Simulation summary

Crystal, Symmetry, Case, Theory, Remark, Calculated energy band gap [eV], observed
antifluorite Rb2S, Fm-3m, -3% biaxial strain in the (001) plane, GW (G0W0 from LDA), -, 3.6, -
Mo₂ReS₆, "P3m1, trigonal", -3% biaxial strain parallel to (0001), PBE+D3(BJ), -, 0.0, -
SbTeI, "P2₁/c, monoclinic", -, HSE06@PBE, -, 1.4, "SbTeI (phase not stated): optical gap 1.25 eV (along c, E parallel to c)"
BaSrZrHfO₆, "Pmmm, orthorhombic", P = 5 GPa, DFT-LDA, -, 3.5, -
antiperovskite Ca₃SnO, -, -0.75% biaxial strain parallel to (001), optB86b-vdW, -, 0.0, -
In₂GaPAs₂, "Imm2, orthorhombic", -, PBE+D3(BJ), -, 0.0, -
hexagonal GaN, -, "(0001) biaxial strain, ε_∥ = +1%, ε_⊥ = 0", GW (G0W0 from PBE), -, 2.9, "unstrained GaN (2H, P63mc): band gap 3.4 eV"
NaAgB₂H₈, "P3m1, trigonal", -, GGA-PBE, -, 3.5, -
ordered Hf₀.₅Ti₀.₅O₂, "P-4m2, tetragonal", -, GW (G0W0 from LDA), -, 4.0, "Hf0.5Ti0.5O2 (orthorhombic, Pbcn): optical gap 3.42 eV (film, annealed, indirect allowed transition, XPS Hf:Ti 0.38:0.62, optical absorption)"
PtHg₄, "Im-3m, cubic", -, GGA-PBE, -, 0.0, -
cotunnite (PbCl₂), -, -, HSE06@PBE, -, 4.8, "band gap 4.86 eV (orthorhombic, 5 K, from n=1 and n=2 excitons, assumed hydrogenic, exciton series)"
Rb4PCl, P-6m2, at 1 GPa, revPBE, -, 0.2, -
thortveitite-type Cd₂V₂O₇, -, -, GGA-PBEsol, -, 2.3, -
ordered CoGe₀.₂₅Si₀.₇₅, "R3, rhombohedral", "(0001) biaxial strain, ε_∥ = +1%, ε_⊥ = 0", r²SCAN, -, 0.0, -
LuTaS₂Se₂, -, "2D sheet, biaxially strained in plane by +0.5%", rSCAN, -, 0.0, -
LaScAl₂O₆, "P-3m1, trigonal", "(10-10) biaxial strain, ε_∥ = +1%, ε_⊥ = 0", GGA-PBE, -, 3.4, -
SrCaTi₂O₆, "Cmmm, orthorhombic", +2% biaxial strain parallel to (001), HSE03, -, 3.0, -
antifluorite Be₂C, -, "uniaxial [111] strain of -2.25%, laterally clamped", HSE06@PBE, -, 1.9, -
CsRbSn₂Cl₆, "P4/mmm, tetragonal", P = 2 GPa, vdW-DF-cx, -, 0.2, -
Ge₇SSe₃Te₃, "Cm, monoclinic", -, vdW-DF-cx, -, 0.4, -
CsCaBr₃, "P6₃/mmc, hexagonal", -, LDA (VWN), -, 3.8, -
Hf3W3CN5, P3m1, -, GGA-PBEsol, -, 0.0, -
CuAsO2, P4mm, -, r²SCAN, -, 0.0, -
MnBr₂, "C2/m, monoclinic", -, GGA-PBE, -, 1.7, "MnBr2 (P-3m1): band gap 4.4 eV (film, 1 layer, 1.7 K, scanning tunnelling spectroscopy)"
ordered Hf₀.₇₅Zr₀.₂₅S₂, "Pmm2, orthorhombic", -, HSE06@PBE, -, 1.7, -
HfZr₂Nb₂N₅, "I4mm, tetragonal", -, DFT-LDA, -, 0.0, -
In₂Sb₂Se₃Te₃, "R3m, rhombohedral", -, r²SCAN, -, 0.2, -
ordered Mg₀.₅Zn₀.₅O, "Pmn2₁, orthorhombic", under uniaxial strain of +2% in the [010] direction, HSE06@PBE, -, 3.4, Mg0.5Zn0.5O (alloy): band gap 4.5 eV (film)
hcp Tm, -, -3% biaxial strain parallel to (0001), GGA-PBE, -, 0.0, "unstrained Tm (P63/mmc): band gap 0 eV (a metal, no gap)"
ZrCoN₂, "R-3m, rhombohedral", -, DFT-LDA, not the ground state, 0.0, -
CsCl-type CsI, Pm-3m, -, optB88-vdW, -, 3.7, band gap 6.4 eV
NbCo₂, "P6₄22, hexagonal", P = 4.5 GPa, GGA-PBE, -, 0.0, "NbCo2 (MgCu2 type, Fd-3m) at ambient pressure: band gap 0 eV (a metal, no gap)"